First-principles data

Compound	Symmetry	Case	experiment	Theory	Remark	Result
ScY3O6	P-3m1, No. 164	-	-	r²SCAN+rVV10	-	computed band gap 3.81 eV
β-silicon nitride	-	-	Si3N4 (amorphous): electron mass 0.5 m_e (film, approximate value)	PBE+D3(BJ)	-	mean electron effective mass 0.50 m_e
yttrium orthoaluminate (YAlO3)	R32, No. 155	-3% [0001] uniaxial strain	unstrained YAlO3 (P63/mmc): volume 12.34 Å³/atom (diffraction)	SCAN	-	volume 11.1 Å³/atom
wurtzite MgO	P63mc	on the lattice of ZnO	-	GGA-PBEsol	-	mean distance to the nearest neighbour 1.966 Å; mean distance from the Mg site to its 4 nearest neighbours 1.971 Å
SnGe	F-43m	+3% biaxial strain in the (001) plane, other dimensions held	-	LDA	-	density of states within about 0.2 eV of the Fermi level 0.043 states/eV per atom; energy relative to the unstrained cell 18.47 meV/atom; mean in-plane stress, positive in tension 3.308 GPa
SbO	Pm-3m, No. 221	-	-	AM05	-	volume 17.0 Å³/atom
CdGeS2	I4/mcm	+3.6% biaxial strain in the (001) plane	-	optB88-vdW	-	volume 28.2 Å³/atom
NiGe	Pnma	on the lattice of PtGe	-	GGA-PBEsol	-	density of states within about 0.4 eV of the Fermi level 0.461 states/eV per atom
Zn2PBr	-	2D form	-	GGA-PBE	doubtful	electron affinity 3.55 eV
ordered Mg0.4Zn0.6O	Imm2, No. 44	ε_biax = +1.5% in the (010) plane	-	GGA-PBEsol	-	mean electron effective mass 0.23 m_e
α-diplatinum silicide	-	+2.4% [100] uniaxial strain	unstrained Pt2Si (tetragonal, I4/mmm): a = 3.93, c = 5.91 Å; unstrained Pt2Si (α, ZrH2 type, I4/mmm): density 15.196 g/cm³ (at 34 at.% Si, X-ray density)	GGA-PBEsol	-	lattice constant c 5.909 Å; density 15.06 g/cm³; mean distance to the nearest neighbour 2.446 Å; shortest distance from Pt to its first shell of neighbours 2.446 Å; longest distance from Pt to its first shell of neighbours 2.980 Å; mean transverse strain -0.928 %
Ba2CrVS6	P-3m1, No. 164	-	-	PET-OMat-S (machine-learned potential)	-	shear modulus (Hill average) 11.62 GPa; Young's modulus (Hill average) 32.25 GPa; elastic constant C11 75.18 GPa; elastic constant C12 35.57 GPa; elastic constant C13 25.93 GPa; elastic constant C33 111.0 GPa
In2Ga3AlN6	Cm, No. 8	-	-	PET-MAD-S 1.6 (machine-learned potential)	-	volume 12.5 Å³/atom
ordered Ge0.5Si0.5O2	P-421m, No. 113	-	-	GGA-PBEsol	-	hole mass (harmonic mean over directions) 1.267 m_e
Pt3Pd2Ni3Si4	Pm, No. 6	uniaxially strained by +1.5% along [001], zero transverse strain	-	GGA-PBE	-	density of states within about 0.4 eV of the Fermi level 0.223 states/eV per atom; energy relative to the unstrained cell 2.524 meV/atom; uniaxial stress, positive in tension 3.850 GPa
TiWO4	Cmmm, No. 65	-	-	GGA-PBE	-	lowest optical phonon at the zone centre (negative if imaginary) 148.7 cm⁻¹
InGa3Se2S2	P3m1	-	-	MACE-MPA-0+D3(BJ) (machine-learned potential)	-	elastic constant C44 14.41 GPa
Ti2Ru4RhAl3	P4mm	-	-	PET-OMat-S (machine-learned potential)	-	volume 14.0 Å³/atom
CdI2-type platinum dioxide	-	+3.6% equibiaxial strain in (0001), other strain components zero	PtO2 (P-3m1): band gap 1.8 eV (nanostructure, quoted from Jin et al.)	GW (G0W0 from PBE)	-	computed band gap 2.12 eV
ordered InSe0.5S0.5	R3m, No. 160	-	-	LDA	without LO-TO splitting	highest zone-center phonon frequency 271 cm-1
Al2S2Se	P-3m1, No. 164	-	-	LDA	doubtful: it includes the strain energy of another functional's geometry	formation energy -0.85 eV/atom
PbSc2B2Se7	R32, No. 155	-	-	r²SCAN	doubtful	hole mass (harmonic mean over directions) 1.278 m_e
RbBiS2	R-3m, No. 166	-	-	GGA-PBE	-	mean electron effective mass 0.25 m_e
CoCu2Al	R3m	-	-	MACE-MPA-0 (machine-learned potential)	-	volume 12.2 Å³/atom
TiSiO4	F-43m	-	-	r²SCAN	doubtful	mean electron effective mass 3.85 m_e
ordered Cd0.25Zn0.75S0.25Se0.75	R3m, No. 160	-	-	Stillinger-Weber (force field)	-	bulk modulus 74 GPa
Ga5AlP6	Cm, No. 8	uniaxially strained by -3% along [010], zero transverse strain	-	GGA-PBE	-	hole mass (harmonic mean over directions) 0.238 m_e; energy relative to the unstrained cell 9.836 meV/atom; uniaxial stress, positive in tension -4.987 GPa
K2ZrWSe6	P4/mmm, No. 123	-	-	GGA-PBE	-	density of states within about 0.2 eV of the Fermi level 0.464 states/eV per atom
AuCuSnIn	P3m1, No. 156	-	-	GGA-PBE	without LO-TO splitting	highest zone-center phonon frequency 192 cm-1
ordered Cd0.8Hg0.2S	P63mc, No. 186	-	-	r²SCAN	doubtful: it includes the strain energy of another functional's geometry	energy relative to the P3m1 order with 20% unlike pairs 0.071 meV/atom
cobalt mononitride (CoN)	F-43m, No. 216	-1.2% [111] uniaxial strain	-	GGA-PBE	without LO-TO splitting	highest zone-center phonon frequency 620 cm-1
gamma-silver iodide	-	initial structure: zinc blende	band gap 2.8 eV (zincblende)	GGA-PBEsol	-	computed smallest direct gap 1.201 eV